First-principles data

Within PBEsol+D3(BJ), hexagonal close-packed zinc is found to have a volume per atom of 13.4 Å3/atom. When Zn (P63/mmc) is measured, the volume is 15.21 Å³/atom (diffraction).

Within GGA-PBEsol, HfSiC2 (P3m1) is found to have a theoretical band gap of 1.19 eV.

Within GGA-PBEsol, antiperovskite Sc3InC is found to have a bulk modulus B of 106 GPa.

sphalerite (zinc sulphide) (under +4.5% shear between [001] and [110]) was studied in PET-OMAD-S (machine-learned potential), where its energy relative to the unstrained structure equals 5.741 meV/atom and its stress in shear equals 2.140 GPa.

trigonal B3AlP4 (P3m1) was studied in GGA-PBEsol, where its second-order elastic constant C33 equals 366.7 GPa, its second-order elastic constant C44 equals 73.63 GPa, its VRH Poisson's ratio equals 0.215, its estimated Vickers hardness (empirical correlation) equals 13.45 GPa, its polycrystalline longitudinal elastic wave velocity v_l equals 9.304 km/s and its v_t (polycrystal) equals 5.606 km/s.

half-Heusler YNiBi was studied in GGA-PBEsol (remark: doubtful), where its theoretical direct band gap equals 0.754 eV.

rhombohedral potassium niobium oxide was studied in PET-OMat-S (machine-learned potential), where its second-order elastic constant C11 equals 185.9 GPa, its second-order elastic constant C12 equals 69.99 GPa, its second-order elastic constant C13 equals 42.65 GPa, its second-order elastic constant C33 equals 184.8 GPa and its second-order elastic constant C44 equals 20.20 GPa.

Within GGA-PBEsol, rhombohedral W3Nb2 (R-3m) is found to have a second-order elastic constant C33 of 366.8 GPa, a second-order elastic constant C44 of 116.0 GPa, an isotropically averaged Drude plasma energy of 6.986 eV, a bare in-plane plasma frequency ω_p,ab of 7.040 eV, a Drude plasma frequency for light polarized along c of 6.877 eV and a (ρλ)_avg over directions of 8.276 10⁻¹⁶ Ω m².

Within TPSS, zinc-blende CdS (F-43m) is found to have a theoretical direct band gap of 1.232 eV. As measured, it has a band gap of 2.42 eV (sphalerite, 298 K).

Within GGA-PBEsol, hexagonal LiPd (P-6m2) is found to have a bulk modulus B of 93 GPa.

Within BLYP, trigonal ScInGaN3 (P3m1) (biaxially strained by +1.5% in the (0001) plane) is found to have an energy relative to the unstrained structure of 6.387 meV/atom and an avg. in-plane stress (+ = tension) of 5.451 GPa.

Within r²SCAN, copper (under uniaxial strain of +1% in the [111] direction) is found to have an in-plane ρλ product of 6.588 10⁻¹⁶ Ω m², a ρλ along the c-axis of 6.631 10⁻¹⁶ Ω m², an energy relative to the unstrained structure of 0.620 meV/atom and a uniaxial tensile stress (negative in compression) of 1.925 GPa.

cubic antiperovskite Ca3NSb (under uniaxial strain of +0.8% in the [001] direction) was studied in PET-OMAD-S (machine-learned potential), where its energy relative to the unstrained structure equals 0.533 meV/atom and its uniaxial tensile stress (negative in compression) equals 0.959 GPa.

Within GGA-PBE, B2 ruthenium monosilicide (under uniaxial strain of +1.5% in the [110] direction) (remark: without LO-TO splitting) is found to have an ω_max(Γ) of 247 cm⁻¹.

Within GGA-PBEsol, ScAlN2 (P-4m2) (-1.6% biaxial strain in the (001) plane) is found to have a lattice constant a of 3.199 Å, a c of 4.733 Å, a density of 3.427 g/cm^3, an average distance from each atom to its closest neighbor of 1.957 Å, a shortest Sc–X distance (X in the first shell) of 2.061 Å and a maximum first-shell Sc–neighbour separation r_max of 2.061 Å.

tetragonal TaMo (P4/nmm) was studied in GGA-PBE, where its mean density of states in a window of roughly ±0.2 eV centred on E_F equals 0.599 states/eV per atom and its Fermi-surface average of v_F equals 7.126 10⁵ m/s.

Within PET-OMAD-S (machine-learned potential), trigonal CaBGeH (P3m1) is found to have an E_f of -0.38 eV atom⁻¹.

Within GGA-PBE, hcp Mg (P63/mmc) is found to have a volume per atom of 22.9 Å3/atom. Experimentally, Mg (P63/mmc) has a volume of 23.24 Å³/atom (diffraction).

GaBAs2 (R3m) was studied in PET-OMAD-S (machine-learned potential) (remark: without LO-TO splitting), where its ω_max(Γ) equals 626 cm⁻¹.

rhombohedral NaNCSe (R3m) was studied in GGA-PBEsol (remark: doubtful: the cell is unstable against strain in DFT), where its second-order elastic constant C11 equals 12.53 GPa, its second-order elastic constant C12 equals 14.87 GPa, its second-order elastic constant C13 equals 13.37 GPa, its second-order elastic constant C33 equals 52.19 GPa and its second-order elastic constant C44 equals -12.35 GPa.

Within revTPSS, cubic Co3NiAl4 (Im-3m) (remark: doubtful: it includes the strain energy of another functional's geometry) is found to have an E_f of -0.61 eV atom⁻¹.

Within GGA-PBEsol, cubic Li8TeO3 (Pm-3m) is found to have a highest phonon frequency at q = 0 for the cell used in the calculation of 715.5 cm⁻¹.

magnesia was studied in GGA-PBE, where its volume per atom equals 9.6 Å3/atom. As measured, MgO (Fm-3m) has a volume of 9.34 Å³/atom (diffraction).

CdZn2SSe2 (I-4m2) was studied in GGA-PBEsol (remark: without LO-TO splitting), where its ω_max(Γ) equals 284 cm⁻¹.

Within PET-OMAD-S (machine-learned potential), tetragonal CaPd2Si2 (I4/mmm) is found to have a volume per atom of 17.0 Å3/atom.

Within PET-OMAD-S (machine-learned potential), hexagonal HfTaN2 (P-6m2) (remark: without LO-TO splitting) is found to have an ω_max(Γ) of 649 cm⁻¹.

cubic yttrium hexaboride (Pm-3m) (biaxially strained by +3% in the (001) plane) was studied in GGA-PBE, where its mean density of states in a window of roughly ±0.2 eV centred on E_F equals 0.131 states/eV per atom.

Within GGA-PBEsol, tetragonal PTO (P4mm) is found to have a volume per atom of 12.7 Å3/atom. Experimentally, PbTiO3 (P4mm) has a volume of 12.63 Å³/atom (diffraction).

Within SCAN, AlSb (F-43m) (+3% uniaxial strain along [001], other dimensions held) is found to have an energy relative to the unstrained structure of 6.928 meV/atom and a uniaxial tensile stress (negative in compression) of 2.525 GPa.

Within GGA-PBEsol, trigonal cadmium metaarsenate (P-31m) (uniaxial ε_[0001] = +2.25%, ε_⊥ = 0) is found to have an energy relative to the unstrained structure of 2.444 meV/atom and a uniaxial tensile stress (negative in compression) of 3.535 GPa.

Within GGA-PBEsol, cubic Ca3PCl3 (Pm-3m) (biaxially strained by -3% in the (001) plane) is found to have a volume per atom of 24.1 Å3/atom. Measurements on unstrained Ca3PCl3 (Pm-3m) find a volume of 26.22 Å³/atom (diffraction).

Within HSE, antiperovskite Ca3PbO (Pm-3m) is found to have a theoretical band gap of 0.39 eV.